formula	space group	system	observed	functional	remark	result
defect chalcopyrite mercury selenogallate	I-4, tetragonal	-	a = 5.703 Å (tetragonal)	rVV10	-	unit cell dimension a 5.850 Å; cell parameter along the c axis 11.039 Å
KB6 (potassium hexaboride)	Pm-3m, cubic	-	-	PBE0	-	cell volume per atom 10.6 Å³/atom
AgAsSe2	R-3m, rhombohedral	r2SCAN-optimized structure	AgAsSe2 (rocksalt (B1), Fm-3m): band gap 0.9 eV	CAM-B3LYP	-	computed energy gap 2.46 eV
η-AuSn4	Ccce	-	AuSn4 (Aea2): volume 24.84 Å³/atom (diffraction)	DFT (LDA)	-	cell volume per atom 24.2 Å³/atom
AgAlTe2 (silver aluminum ditelluride)	I-42d, tetragonal	-	-	HSEsol	-	ΔHf -0.47 eV/atom
YAlO3 (yttrium monoaluminate)	Pnma, orthorhombic	-	static permittivity 16 (298 K)	BLYP	-	εs 19.4
smithsonite (ZnCO3)	R-3c	-	a = 4.66, c = 14.99 Å (smithsonite)	DFT-HSE06	-	unit cell dimension a 4.657 Å; cell parameter along the c axis 15.120 Å
tetragonal CsPb2Br5	I4/mcm	-	-	r²SCAN+D4	-	ΔHf -1.34 eV/atom
Nb2AlC MAX phase	-	-	-	revPBE	-	C33 285 GPa; C44 135 GPa; C66 109 GPa
GdAs (gadolinium monoarsenide)	Fm-3m, cubic	-	-	HSE06+D3	-	spin moment per Gd atom 7.04 Bohr magnetons
HgCdSBr	Cmmm, orthorhombic	-	-	revPBE+D3	-	unit cell dimension a 9.373 Å; lattice parameter b 16.335 Å; cell parameter along the c axis 5.519 Å
CrP4 (chromium tetraphosphide)	C2/c, monoclinic	-	-	SCAN	-	magnetization M 0.40 μ_B/atom
BiPS4 (bismuth tetrathiophosphate)	Ibca, orthorhombic	-	-	DFT-r2SCAN	-	cohesive energy 3.29 eV/atom
delafossite AgInO2	R-3m	-	-	DFT-r2SCAN	-	ΔHf -1.24 eV/atom
Y3Sc2Al3O12 garnet	-	-	a = 12.271 Å (garnet)	DFT-HSE06	-	unit cell dimension a 12.316 Å
Cs2AgBiBr6 (caesium silver bismuth bromide)	Fm-3m, cubic	-	bulk modulus 27.3 GPa	DFT-HSE06	-	compression modulus 21 GPa
TiS3 (titanium trisulphide)	P2_1/m, monoclinic	-	a = 4.948, b = 3.379, c = 8.748 Å (single crystal, single-crystal X-ray diffraction, on the paper's own axes)	rev-vdW-DF2	-	unit cell dimension a 4.973 Å; lattice parameter b 3.394 Å; cell parameter along the c axis 8.790 Å; lattice angle β 97.21 degrees
demicheleite-(Br) (bismuth thiobromide)	-	-	optical gap 1.96 eV (optical absorption)	SCAN	-	computed energy gap 2.17 eV
zircon-type thulium(III) phosphate	-	-	-	HSE06+D3	4f levels left out	computed direct band gap 8.30 eV
rock-salt strontium monoselenide	Fm-3m, cubic	-	refractive index 2.22 (at 589 nm)	r²SCAN+D3	of the electrons alone, at long wavelengths	n 2.17; birefringence Δn 0.000
Lu5In3	P6_3/mcm, hexagonal	-	-	BLYP	-	ΔHf -0.29 eV/atom
zircon-type erbium vanadate	-	-	volume 13.17 Å³/atom (diffraction)	AM05	-	cell volume per atom 12.9 Å³/atom
TmPt3	Pm-3m	-	a = 4.042 Å (ordered Cu3Au type)	PBE+D3	-	unit cell dimension a 4.041 Å
Pb2Nb2O3(SeO3)4	C2/c	-	-	rev-vdW-DF2	-	ΔHf -1.55 eV/atom